K₂Sb₂TeSe₃ in P1, no. 1, same cell size and shape as Rb₂Sb₂TeSe₃ by B3LYP => calculated min. direct gap 2.513 eV
Sn₃Ta₂S₁₀ in P3̄m1, no. 164 by r²SCAN+D3(BJ) => D_calc 5.357 g/cm3, average distance from each atom to its closest neighbor 2.523 Å, cell parameter a 3.544 Å, c-axis lattice parameter 29.60 Å, average distance from the S site to its 3 nearest neighbors 2.523 Å
Ag₄SiGeS₆ in P1, no. 1, ε_[100] = -2%, uniaxial by r2SCAN => cell parameter a 6.398 Å, b lattice parameter 6.650 Å, c-axis lattice parameter 7.053 Å, D_calc 4.665 g/cm3, average distance from each atom to its closest neighbor 2.267 Å, smallest first-neighbour distance of sulfur 2.076 Å
In₂CaTe₄ in I422, no. 97, -1.5% (001) biaxial strain by r2SCAN => average volume per atom 33.8 Å^3/atom
MoHfS₂Te₂ in P6̄m2, no. 187 by rev-vdW-DF2 => bulk elastic modulus 41 GPa
CS₂ in P4₂/mnm, no. 136 by DD-r²SCANH => calculated VBM–CBM gap 5.70 eV
CuAlF4 in P-43m, at 4 GPa by PET-MAD-S 1.6 (machine-learned potential) => average volume per atom 12.8 Å^3/atom
RbK2Cu3Sb2 in R-3m by PET-MAD-S 1.6 (machine-learned potential) => ΔE_f -0.31 eV/atom
ScNaTe₂ in R3̄m, no. 166 by GW (G₀W₀@HSE06) => calculated VBM–CBM gap 1.91 eV; vs experimental value: band gap = 1.2 eV (powder, optical absorption)
SiSb4Se7 in P-3m1 by rev-vdW-DF2 => ΔE_f -0.22 eV/atom
MgC₂ in P4₂/mnm, no. 136, -1.5% (100) biaxial strain by PBEsol => average volume per atom 12.4 Å^3/atom
Co₇Ti in P6̄m2, no. 187, +0.75% (0001) biaxial strain by PBEsol+DMFT => maximum long-time d-shell magnetic moment in the paramagnetic phase 0.530 Bohr magnetons, max. d-shell μ_inst 1.617 Bohr magnetons, mass enhancement m*/m 1.750
NiPd₆Fe in P4/mmm, no. 123 by EAM (force field) => average volume per atom 14.0 Å^3/atom
MoTi₅ in P3̄m1, no. 164 by HSE06 => ΔE_f 0.10 eV/atom
Nb₃TiSi₂Sn₂ in P6̄m2, no. 187 by HSEsol => calculated VBM–CBM gap 0.00 eV
CTe₂ in Cmce, no. 64, under an applied pressure of 0.5 GPa by rVV10 => bulk elastic modulus 13 GPa